DFT results

LiYAuAl in F-43m
functional: DFT (r2SCAN)
atomic volume: 18.4 Å^3/atom

CaCoOS in Cmc21
functional: r2SCAN+rVV10
atomic volume: 16.4 Å^3/atom

SrHfO3 in Cmcm, +2% biaxial strain parallel to (001)
functional: DFT (r2SCAN)
atomic volume: 14.0 Å^3/atom

NiPd3Si8 in Pm-3m
functional: PET-OMAD-S (machine-learned potential)
atomic volume: 15.2 Å^3/atom

InScSeTe2 in R-3m
functional: r2SCAN+rVV10
atomic volume: 28.9 Å^3/atom

ScBi3Se6 in R3m
functional: DFT-LDA
atomic volume: 26.5 Å^3/atom

Ga5Al2P3Sb4 in R3m, +3% biaxial strain parallel to (0001)
functional: DFT (PBEsol)
atomic volume: 26.0 Å^3/atom

Ba4Zn2Sb3P in Cm
functional: DFT (r2SCAN)
atomic volume: 34.3 Å^3/atom

KCuC2 in P42/mmc
functional: PET-OMat-S (machine-learned potential)
atomic volume: 23.4 Å^3/atom
lab value: volume 22.92 Å³/atom (diffraction)

ScGaS3 in P21/m
functional: PET-OMat-S+D3(BJ) (machine-learned potential)
atomic volume: 22.1 Å^3/atom

Sr2Ir2Zn3Cd in Pm
functional: DFT (r2SCAN)
atomic volume: 23.2 Å^3/atom

Mg4Mn4Si3Ge in I4mm, ε_[110] = +1%, uniaxial
functional: hybrid DFT (HSE06)
remark: not the ground state; doubtful
atomic volume: 18.3 Å^3/atom

Mg2SeTe in R-3m, +0.5% uniaxial strain along [1-100]
functional: DFT (PBEsol)
atomic volume: 23.0 Å^3/atom

SrGeF6 in R-3
functional: PET-MAD-S 1.6 (machine-learned potential)
atomic volume: 15.0 Å^3/atom

PtNiSi in P4/nmm
functional: HSEsol+SOC
atomic volume: 12.2 Å^3/atom

Mg4SnSe2Te3 in R3m, +2% biaxial strain parallel to (0001)
functional: r2SCAN+rVV10
atomic volume: 25.6 Å^3/atom